r²SCAN+rVV10 predicts that chalcopyrite BeGeAs2 has an atomic volume of 19.6 A^3/atom.
r2SCAN predicts that Na2MgAl10O16F2 (P3m1) has an atomic volume of 11.4 A^3/atom.
r2SCAN gives leiteite zinc metaarsenite an atomic volume of 14.7 A^3/atom. Measurements on ZnAs2O4 (P21/c) find a volume of 14.33 Å³/atom (diffraction).
r2SCAN predicts that Mg5Hg3 (P63/mcm) has an atomic volume of 21.5 A^3/atom. As measured, it has a volume of 21.90 Å³/atom (diffraction).
r2SCAN gives Ag2 Hf1 O6 Te1 (P-31c) an atomic volume of 13.8 A^3/atom.
HSE06 predicts that triplite-type Cd2(PO4)F has an atomic volume of 13.3 A^3/atom.
r2SCAN gives Ac2 B15 (R-3m) an atomic volume of 10.9 A^3/atom.
r2SCAN predicts that Al2 Ni1 Pd2 Si1 (P2_12_12_1) has an atomic volume of 13.4 A^3/atom.